Calculated properties

AsO6SbSc2 (space group R3m)
functional: PBEsol
minimum optical phonon frequency ω_min at the Γ point (imaginary modes negative): 58.44 cm⁻¹

Pd5SiSn (space group P4/mmm)
functional: PBEsol
intrinsic resistivity at 300 K: 12.5 μΩ cm

Al2Ga3InP6 (space group Pmm2)
functional: TASK
calculated bandgap: 2.21 eV

Br5IInRb2Sc (space group P1)
functional: PBEsol
orientationally averaged electronic relative permittivity ε_r,∞: 4.124
directionally averaged long-wavelength refractive index: 2.031

Mg3Pd2Ag3 (space group P-62m)
functional: HSE06
remark: doubtful: it includes the strain energy of another functional's geometry
E_form: -0.45 eV per atom

GaTi2 (space group Cmcm)
functional: r2SCAN
average volume per atom: 16.1 Å3/atom
lab value: GaTi2 (P63/mmc): volume 16.15 Å³/atom (diffraction)

BSe (space group R-3m)
functional: PET-MAD-S 1.6+D3(BJ) (machine-learned potential)
average volume per atom: 15.6 Å3/atom

HfP2Ru2 (space group I4/mmm)
functional: LAK
electronic DOS in a window of about ±0.2 eV centered on the Fermi energy: 0.315 states/eV per atom

Bi2GeMg (space group I-42d)
functional: PBEsol
E_form: 0.11 eV per atom

Ga2Se3TeTl2 (space group R3m)
functional: rVV10
minimum optical phonon frequency ω_min at the Γ point (imaginary modes negative): 17.24 cm⁻¹

S5TeZn6 (space group Cm)
functional: PBEsol
polycrystalline shear wave velocity: 2.646 km/s
θ_D^el: 321.4 K

BeGeNa2SSe3 (space group P1), ε_biax = -0.75% in the (001) plane
functional: r2SCAN
average volume per atom: 23.0 Å3/atom

CGe3SnTi3 (space group P3m1)
functional: r2SCAN
minimum optical phonon frequency ω_min at the Γ point (imaginary modes negative): -92.01 cm⁻¹

Cd3GaPt4 (space group I4/mmm)
functional: PET-OMAD-S (machine-learned potential)
elastic stiffness c44: 58.48 GPa
VRH Poisson's ratio: 0.361
isotropic aggregate V_P: 3.875 km/s
polycrystalline shear wave velocity: 1.804 km/s
θ_D^el: 239.3 K

Cs2F4Sr (space group I4/mmm), at 2 GPa
functional: DSH
calculated direct gap E_g,dir: 11.51 eV

BaMgO2 (space group P3121)
functional: PBEsol
remark: without LO-TO splitting
maximum zone-center phonon frequency (no LO-TO splitting): 631 cm⁻¹

MoS4Zr (space group Cm)
functional: r²SCAN+D3(BJ)
unit cell dimension a: 12.20 angstrom
lattice parameter b: 3.337 angstrom
lattice parameter c: 5.908 angstrom
ρ_calc: 4.424 g/cm³
average distance from each atom to its closest neighbor: 2.447 angstrom
∠(a, c) of the conventional cell: 100.1 deg

AlCSc3 (space group Cmmm)
functional: r2SCAN
average volume per atom: 18.3 Å3/atom

AlAs2Ga (space group P21/m)
functional: r2SCAN
remark: without LO-TO splitting
maximum zone-center phonon frequency (no LO-TO splitting): 363 cm⁻¹

Ag4Zn (space group Immm)
functional: BEEF-vdW
electronic DOS in a window of about ±0.2 eV centered on the Fermi energy: 0.299 states/eV per atom

TaW4 (space group R-3m), +1% biaxial strain in the (11-20) plane
functional: PET-OMAD-S (machine-learned potential)
total energy per atom referenced to zero strain: 4.057 meV per atom
avg. in-plane stress (+ = tension): 3.998 GPa

CCdHf2 (space group R3m)
functional: PET-OMAD-S (machine-learned potential)
average volume per atom: 17.2 Å3/atom

AcCsSeTe (space group R3m)
functional: r2SCAN
remark: without LO-TO splitting
maximum zone-center phonon frequency (no LO-TO splitting): 130 cm⁻¹

Be3MgSeTe3 (space group R3m)
functional: r2SCAN
average electron effective mass: 0.40 m_0

Co2HfZnZr (space group Imm2), under uniaxial strain of +2.25% in the [010] direction
functional: OFR2
electronic DOS in a window of about ±0.2 eV centered on the Fermi energy: 0.903 states/eV per atom
total energy per atom referenced to zero strain: 4.475 meV per atom
uniaxial stress (tension positive): 4.191 GPa

Ag2Ba3Mg (space group P4/mmm), using the Ca3MgAg2 cell parameters
functional: HISS
electronic DOS in a window of about ±0.2 eV centered on the Fermi energy: 0.744 states/eV per atom

Hf2Ge (space group I4/mcm), +1% uniaxial strain along [110], other dimensions held
functional: r2SCAN
remark: without LO-TO splitting
maximum zone-center phonon frequency (no LO-TO splitting): 248 cm⁻¹

Ga2MgNi2Y (space group P-3m1)
functional: r2SCAN
average volume per atom: 16.6 Å3/atom

CTaZr (space group P3m1)
functional: PBEsol
remark: without LO-TO splitting
maximum zone-center phonon frequency (no LO-TO splitting): 609 cm⁻¹

Br5Cs2ITi (space group I4mm), ε_biax = -1% in the (110) plane
functional: PBEsol
minimum optical phonon frequency ω_min at the Γ point (imaginary modes negative): 28.30 cm⁻¹

cherepanovite (rhodium monoarsenide)
functional: r2SCAN
electronic DOS in a window of about ±0.4 eV centered on the Fermi energy: 0.442 states/eV per atom

ScNiSn (space group F-43m)
functional: HSE06
remark: doubtful: it includes the strain energy of another functional's geometry
E_form: -0.69 eV per atom